Simulation summary

formula & symmetry & system & method & remark & result & measured \\
\hline
NbW2ReSe8 & Pmm2 & - & GFN1-xTB (tight binding) & doubtful: it relaxed to a cell whose proportions differ from the given one's by over 8% & volume 18.2 Å^3/atom & - \\
geikielite (magnesium titanium trioxide) & R-3 & - & revPBE & - & volume 10.8 Å^3/atom & volume 10.25 Å³/atom (diffraction) \\
indium gallium zinc oxide (InGaZnO$_{4}$) & R3m & (0001)-plane biaxial strain: +1.5% & r2SCAN meta-GGA & - & computed smallest direct gap 1.754 eV & unstrained InGaZnO4 (R-3m): band gap 3.5 eV (single crystal) \\
WTaCN & R3m & - & SevenNet-0 (machine-learned potential) & without LO-TO splitting & top zone-centre optical mode 584 1/cm & - \\